With HSE06, we obtain for neutral Au_Yb (4-fold site) in Yb5Au3 (space group I4/mcm) (32 atoms per supercell) (remark: doubtful) a density of electronic states g(E) within roughly 0.4 eV on either side of the Fermi level of 0.457 states/eV per atom.
Calculations on Fe2Ru3CoAl6 (space group Amm2) with r²SCAN+rVV10 yield a density of electronic states g(E) within roughly 0.4 eV on either side of the Fermi level of 0.408 states/eV per atom, an electron spin polarization in an energy window around E_F of -45.21 % and a highest spin magnetic moment among all atomic sites of 2.346 Bohr magnetons.
With HSE06, we obtain for Ru2CoNi3Al6 (space group P3m1) a density of electronic states g(E) within roughly 0.4 eV on either side of the Fermi level of 0.364 states/eV per atom.
Calculations on the (110) surface of SnCoGe (space group F-43m) (6.2 Å film) with HSEsol yield a theoretical band gap of 0.0 eV.
With HSE06, we obtain for Ti substituting for Zr (site 2 of 2) in ScHfZr2 (space group Pnma) (1 in 16) a density of electronic states g(E) within roughly 0.4 eV on either side of the Fermi level of 0.652 states/eV per atom.
With PBEsol, we obtain for neutral Va_Si (site 11 of 12) in ordered Ge0.25Si0.75 (space group Pm) (32 atoms per supercell) (remark: doubtful) a total magnetic moment per cell of 0.295 Bohr magnetons and a highest spin magnetic moment among all atomic sites of 0.038 Bohr magnetons.
Calculations on the (110) face of Hf4CN3 (space group P4/mmm) (11.3 Å thick film) with HSE06 (remark: doubtful: it includes the strain energy of another functional's geometry) yield a surface energy of 1.7 J m-2.
Calculations on the (10-10) face of TiRhAs (space group P-62m) (16.7 Å thick film) with HSE06 yield a theoretical band gap of 0.0 eV.
Calculations on Sn_Al in A15 V3Al (1 of 8 replaced) with r²SCAN yield a lattice parameter a of 4.804 Å, a doped-site bond distance d_avg, averaged over the 12 nearest neighbours of 2.781 Å and a relative change in volume per atom of 1.395 %.
With HISS, we obtain for the (001) face of YCo2In (space group Pmma) (21.2 Å thick film) a density of electronic states g(E) within roughly 0.2 eV on either side of the Fermi level of 0.253 states/eV per atom, an electron spin polarization in an energy window around E_F of 29.59 % and a highest spin magnetic moment among all atomic sites of 2.122 Bohr magnetons.
Calculations on Sc_Ta in TaIrSi (space group Pnma) (1 of 8 replaced) with LDA (remark: doubtful: it includes the strain energy of another functional's geometry) yield an energy of substitution of -1.0 eV.
With MS0, we obtain for the (110) surface of NaLi2Sb (space group Fm-3m) (21.5 Å film) (remark: doubtful: it includes the strain energy of another functional's geometry) a surface energy of 0.5 J m-2.
With SevenNet-l3i5 (machine-learned potential), we obtain for strontium zirconium oxide (SrZrO3) (space group C2/c) a cell volume per atom of 16 Å3/atom. Experiment gives SrZrO3 (Pnma) a volume of 13.79 Å³/atom (diffraction).
Calculations on neutral Ga_P (next to 2 Ga and 2 In) in ordered In0.75Ga0.25P0.375As0.625 (space group P1) (relative to the pure elements, supercell of 32 atoms) with r²SCAN+D4 yield a defect formation energy of 2.1 eV.
Calculations on N_S in MoSTe (space group Pnma) (1 of 8 replaced) with BEEF-vdW (remark: doubtful: it includes the strain energy of another functional's geometry) yield an energy of substitution of 1.6 eV.
Calculations on the (010) surface of CaMg5Se6 (space group C2/m) (5.9 Å film) with LDA (remark: doubtful: it includes the strain energy of another functional's geometry) yield a surface energy of 1.2 J m-2.
With r²SCAN, we obtain for a neutral Zn vacancy (site 1 of 3) in CdZnSe2 (space group C2) (36-atom cell) (remark: doubtful: the moment doesn't fit the electron count, so bands are partly filled on this k-mesh) a theoretical largest energy gap near the Fermi level of 1.291 eV and a theoretical HOMO-LUMO gap of 0.000 eV. When undoped CdZnSe2 (alloy, F-43m) is measured, the band gap is 2.1 eV (experimental value quoted from Adachi's 2009 compilation).
With r²SCAN, we obtain for I substituting for Se (next to 1 Ag, 2 Ga and 1 Mg) in MgAgGaSe3 (space group Cm) (16.7% I) a theoretical largest energy gap near the Fermi level of 0.716 eV and a theoretical HOMO-LUMO gap of 0.000 eV.
With HSE06+D3(BJ), we obtain for a two-dimensional structure of ordered In0.75Ga0.25Te0.25Se0.75 (space group Pm) (1 ML) (remark: doubtful) a valence band maximum below the vacuum level of 6.1 eV.
With r²SCAN+D3(BJ), we obtain for Se_F (site 5 of 6) in AuAs2F12 (space group P-1) (1 of 24 replaced) a lattice parameter a of 5.181 Å, a lattice constant b of 5.321 Å, a c lattice constant of 8.767 Å, an average distance from the dopant atom to the nearest neighboring atom of 2.376 Å and a relative change in volume per atom of 7.090 %.
Calculations on Hf2NbB6 (space group P6/mmm) with PET-MAD-S 1.6 (machine-learned potential) yield a cell volume per atom of 10 Å3/atom.
Calculations on a sheet of SnGeS2Se2 (space group P21/m) (1 layer) with HSE06 yield a theoretical minimum vertical band gap of 1.202 eV and a harmonic average of the effective mass of holes over crystal directions of 0.557 m_e.
With HSE06, we obtain for Sn_Si (site 1 of 3) in breyite (monocalcium silicate) (1 of 6 replaced) a lattice parameter a of 6.772 Å, a lattice constant b of 6.835 Å, a c lattice constant of 9.262 Å, a doped-site bond distance d_avg, averaged over the 4 nearest neighbours of 1.935 Å and a relative change in volume per atom of 3.653 %.
With r²SCAN, we obtain for a slab model of the (010) surface of chromic oxide (Cr2O3) (~8 Å thick, outermost Cr replaced by V) a workfunction of 4.3 eV.
Calculations on Zn substituting for Si (next to 6 Ni and 2 Si) in PtNi3Si4 (space group P21/m) (1 in 16) with PBEsol yield an energy of substitution of 0.6 eV.
Calculations on NaCaClBr2 (space group Cmcm) with PET-OMat-S (machine-learned potential) yield a cell volume per atom of 29 Å3/atom.
With HSE12s, we obtain for the (110) face of AgSn4Sb5 (space group I4/mmm) (12.0 Å thick film) a theoretical band gap of 0.0 eV.
Calculations on Ti_Ta (14-fold site) in Ta3W2Mo4 (space group P-3m1) (1 of 12 replaced) with r²SCAN+SOC yield a density of electronic states g(E) within roughly 0.4 eV on either side of the Fermi level of 0.520 states/eV per atom.
With r²SCAN, we obtain for neutral Va_O (next to 4 Cd and 2 Mg) in ordered Mg0.5Cd0.5O (space group Pmmn) (relative to the pure elements, supercell of 32 atoms) a defect formation energy of 4.0 eV.
With HSE06, we obtain for SnZn3S4 (space group P-43m) a theoretical band gap of 1.1 eV.
Calculations on the (110) surface of MgHgSe2 (space group I-42d) (4.2 Å film) with TASK yield a theoretical minimum vertical band gap of 2.972 eV.
Calculations on ScBiSb2Se6 (space group Cm) with SG4 yield a harmonic average of the effective mass of holes over crystal directions of 0.518 m_e.